DFT results

Calculations on BaNi2Zn3Al6 [No. 191] with PBEsol yield a total magnetic moment per atom of 0.00 μB/atom.

With r2SCAN, we obtain for CeCoSi3 [I4mm] a crystal density of 5.87 g/cm^3, a formation energy with respect to competing phases of -29 meV per atom, a cohesion energy of 5.19 eV per atom and a D(EF) of 0.58 per eV per atom.

Calculations on BaMgB2O5 [No. 5] with HSE06 yield a computed band gap of 6.28 eV.

Calculations on SrTh(O2)3 [No. 200] with r2SCAN yield a total magnetic moment per atom of 0.00 μB/atom.

With LDA, we obtain for Nb6PdSn [No. 200] a total magnetic moment per atom of 0.00 μB/atom.

Calculations on Li2WO4·H2O [No. 4] with PBEsol yield an atomic volume of 12.3 Å³ per atom.

With r2SCAN, we obtain for Zr3Zn [No. 139] a total magnetic moment per atom of 0.00 μB/atom.

With r2SCAN, we obtain for CaY2Co2 [R-3m] a total magnetic moment per atom of 0.00 μB/atom.

As measured, BaHfN2 (P4/nmm) has a smallest direct gap of 2.18 eV (298 K, diffuse reflectance). Calculations on BaHfN2 [No. 129] with HSE06 yield a computed minimum vertical gap between the valence and conduction bands of 2.36 eV, a crystal density of 7.99 g/cm^3 and a formation energy with respect to competing phases of -114 meV per atom.

Calculations on CsSnBr3 [P4/mbm] with r2SCAN+rVV10 yield an atomic volume of 38.0 Å³ per atom.

In experiments on Al2O3 (α, R-3c), the formation enthalpy is -1675.7 kJ/mol. Calculations on Al2O3 [Cmc21] with r2SCAN yield a formation energy from the elements of -3.27 eV per atom.

Calculations on CeRhSn [No. 189] with r2SCAN yield an atomic volume of 21.9 Å³ per atom.